Computed values

At the PBEsol level, Li2CdSnS4 (Pmn21) (+3% biaxial strain in the (010) plane) shows a theoretical band gap of 1.70 eV. In experiments on unstrained Li2CdSnS4 (Pmn21), the band gap is 3.26 eV (powder, diffuse reflectance).
According to HSE06, a two-dimensional structure of ScGe2SbS5 (-2% uniaxial strain along a shortest lattice vector) has a theoretical band gap of 1.19 eV.
At the r2SCAN+rVV10 level, MnSi (P213) (on the lattice of MnGe) shows a theoretical band gap of 0.00 eV. When unstrained MnSi (P213) is measured, the band gap is 0 eV (a metal, no gap).
At the PBEsol level, In6AlP3Sb4 (R3m) (at 1.5 GPa) shows a theoretical band gap of 0.00 eV.
According to RPBE, CdPbAsCl (P3m1) has a theoretical band gap of 0.00 eV.
At the LDA level, InAlGa2O6 (Cm) shows a theoretical band gap of 2.18 eV.
At the BLYP+D3(BJ) level, α-MgCl2 (R-3m) shows a theoretical band gap of 5.56 eV. Experiment gives it a band gap of 9.2 eV.
According to PBE+D3(BJ), In3GaSe3S (P3m1) (-0.5% biaxial strain in the (0001) plane) has a theoretical band gap of 0.53 eV.
At the HSE06@PBE level, In4TeSeS2 (Pm) shows a theoretical band gap of 0.99 eV.
At the PBEsol level, ordered Sc0.5Al0.5N (Cm) (-3% uniaxial strain along [001]) shows a theoretical band gap of 1.99 eV.
According to HSE03, B2NP (P-4m2) has a theoretical band gap of 1.12 eV.
At the GW (G0W0 from PBE) level, ordered AlP0.5Sb0.5 (P-4m2) (+2.4% uniaxial strain along [100], other dimensions held) shows a theoretical band gap of 1.10 eV.
At the HSE06@PBE level, BaPSe3 (P21/c) (+1.6% uniaxial strain along [001], other dimensions held) shows a theoretical band gap of 3.08 eV.
According to r²SCAN, Na4Mg2SeS3 (Pmm2) has a theoretical band gap of 3.20 eV.
At the r²SCAN level, Sn3Sb2 (Pn-3m) (on the lattice of Zn3Sb2) shows a theoretical band gap of 0.00 eV. In experiments on unstrained Sn3Sb2 (phase not stated), the band gap is 0 eV (a metal, no gap).
At the HSE06@PBE level, Ga3P2As (P3m1) shows a theoretical band gap of 2.04 eV.
According to LDA, PtNi3 (R-3m) (no spin) has a theoretical band gap of 0.00 eV.
At the PBE level, ordered Sn0.75Si0.25O2 (R-3) (+3% uniaxial strain along [11-20], other dimensions held) shows a theoretical band gap of 0.66 eV.
At the PBE level, Nd2O2Se (P-3m1) (+2% biaxial strain in the (0001) plane) (remark: doubtful) shows a theoretical band gap of 0.23 eV.
According to PBE+D3, SbB7P8 (Pmm2) has a theoretical band gap of 0.00 eV.
According to rev-vdW-DF2, PbGe3S2Se2 (Imm2) has a theoretical band gap of 0.34 eV.
According to GW (G0W0 from PBE), HfTiO4 (Cmmm) has a theoretical band gap of 3.65 eV. When HfTiO4 (orthorhombic, Pbcn) is measured, the optical gap is 3.42 eV (nanostructure, nanocrystalline sputtered film, allowed indirect transition, optical transmission).
According to LDA (VWN), Zn2SSe (P-4m2) has a theoretical band gap of 1.23 eV.
According to HSE06@PBE, pyrochlore Pb2Ta2O7 (Fd-3m) has a theoretical band gap of 3.06 eV.